First-principles data

DFT-r2SCAN run on Co2PtCu in #10 finished: computed band gap = 0.0 eV
DFT-PBEsol run on Nb4CNO2 in #166, periodic 2/2 multilayer finished: volume = 11 Å³ per atom
DFT (LDA) run on InTe, 2D sheet, two monolayers in the same orientation, tellurium above indium finished: binding energy of the two layers = 0.165 J/m²
PBE0 run on rutile TiO2 in P42/mnm finished: computed band gap = 4.0 eV; vs experiment: band gap = 3.1 eV (rutile, nominal reported gap)
DFT-PBEsol run on In4AlGaAs4Sb2 in #156, periodic 2/2 multilayer finished: computed band gap = 0.0 eV
DFT-r2SCAN run on Ni2SnBi in #164, periodic 4/4 multilayer finished: density of states within about 0.4 eV of the Fermi level = 0.527 states/eV per atom
DFT-PBEsol run on VCo3 in #139 finished: volume = 11 Å³ per atom; vs experiment: VCo3 (P6/mmm): volume = 11.21 Å³/atom (diffraction)
rev-vdW-DF2 run on WTe2, 2D sheet, bilayer, 180° twist, Te above a hollow site finished: ionization energy = 4.9 eV
MACE-MPA-0+D3(BJ) (machine-learned potential) run on Sr2Ca2As2O in #139, periodic 1/1 multilayer finished: shear modulus (Hill average) = 33.13 GPa, Young's modulus (Hill average) = 82.96 GPa, elastic constant C11 = 123.2 GPa, elastic constant C12 = 20.15 GPa, elastic constant C13 = 30.67 GPa, elastic constant C33 = 94.29 GPa
DFT-PBEsol run on HfZrTi2Nb2N6 in #156, periodic 2/2 multilayer finished: density = 8.405 g/cm³, mean distance to the nearest neighbour = 2.167 Å, lattice constant a = 3.089 Å, lattice constant c = 30.37 Å, mean distance from Zr to its 6 nearest neighbours = 2.242 Å, mean distance from Hf to its 6 nearest neighbours = 2.206 Å
DFT-PBEsol run on GaAlSb2 in Cm finished: volume = 29 Å³ per atom
DFT-PBE run on SrCaCo2O4 in P4/mmm, 1 + 1 superlattice finished: volume = 13 Å³ per atom
PET-OMat-S (machine-learned potential) run on In2GaP2Sb in #156 finished: shear modulus (Hill average) = 24.11 GPa, Young's modulus (Hill average) = 62.05 GPa, elastic constant C11 = 77.52 GPa, elastic constant C12 = 31.07 GPa, elastic constant C13 = 29.05 GPa, elastic constant C33 = 106.9 GPa
DFT-r2SCAN run on Ga4PAsBiSb in #8, periodic 2/2 multilayer finished: mean distance from Sb to its 4 nearest neighbours = 2.609 Å, mean distance from Bi to its 4 nearest neighbours = 2.668 Å
PET-MAD-S 1.6 (machine-learned potential) run on HfTiSiGe in Pm finished: volume = 16 Å³ per atom
Stillinger-Weber (force field) run on Cd2Zn2TeSe2S in #160, periodic 1/1 multilayer finished: volume = 26 Å³ per atom